HSE06 hybrid DFT run on SnNiPt₂ [P4/mmm, #123] (remark: without LO-TO splitting) finished: highest-frequency Γ mode without LO–TO splitting = 199 cm^-1
PET-OMAD-S (machine-learned potential) run on Mo₂NbGe₂Si₄ [Fmm2, #42] (remark: without LO-TO splitting) finished: highest-frequency Γ mode without LO–TO splitting = 359 cm^-1
PET-OMAD-S (machine-learned potential) run on SnV₃C [Cmcm, #63] (remark: without LO-TO splitting) finished: highest-frequency Γ mode without LO–TO splitting = 753 cm^-1
MACE-MPA-0 (machine-learned potential) run on RuLaGe₂ [P2₁/m, #11] (remark: without LO-TO splitting) finished: highest-frequency Γ mode without LO–TO splitting = 255 cm^-1
PET-MAD-S 1.6+D3(BJ) (machine-learned potential) run on C₂H₆O₆ [P2₁/c, #14], external pressure of 6 GPa (remark: without LO-TO splitting) finished: highest-frequency Γ mode without LO–TO splitting = 3132 cm^-1; vs measured: C2H6O6 (P21/c) at ambient pressure: highest zone-centre phonon = 3498 cm⁻¹ (295 K, polarized infrared reflectance)
EAM (force field) run on NiCo₂W [I4̄m2, #119] (remark: without LO-TO splitting) finished: highest-frequency Γ mode without LO–TO splitting = 290 cm^-1
DFT (PBEsol) run on PbMg₃SrN₄ [Cm, #8] (remark: without LO-TO splitting) finished: highest-frequency Γ mode without LO–TO splitting = 645 cm^-1
r2SCAN+D3(BJ) run on ZnPbTe₂ [R3m, #160], +1% (0001) biaxial strain (remark: without LO-TO splitting) finished: highest-frequency Γ mode without LO–TO splitting = 206 cm^-1
PET-OMat-S (machine-learned potential) run on BaLa2CaS5 [I4/mcm] (remark: without LO-TO splitting) finished: highest-frequency Γ mode without LO–TO splitting = 386 cm^-1
rVV10 run on C₇H₇IO₄ [P1̄, #2] (remark: without LO-TO splitting) finished: highest-frequency Γ mode without LO–TO splitting = 3462 cm^-1
MACE-MPA-0 (machine-learned potential) run on PtSn₂S₆, free-standing 2D crystal (remark: without LO-TO splitting) finished: highest-frequency Γ mode without LO–TO splitting = 324 cm^-1
SevenNet-0 (machine-learned potential) run on Sn₂NiAg₄Au [Amm2, #38] (remark: without LO-TO splitting) finished: highest-frequency Γ mode without LO–TO splitting = 156 cm^-1